## orthorhombic niobium rhenium phosphide NbReP in #62
PBEsol results
remark: doubtful: it includes the strain energy of another functional's geometry
formation energy: -0.59 eV per atom

## rhombohedral sodium tantalum niobium oxide Na₂TaNbO₆ in #148
PBE results
remark: doubtful
mean electron effective mass: 0.48 electron masses

## gamma-Ni
PBEsol results
volume: 10.4 Å³ per atom
experimental value: volume = 10.94 Å³/atom (diffraction)

## monoclinic ordered AlP₀.₈₇₅As₀.₁₂₅ in #8, +2% biaxial strain in the (010) plane
PBE results
remark: doubtful
hole mass (harmonic mean over directions): 0.369 m_e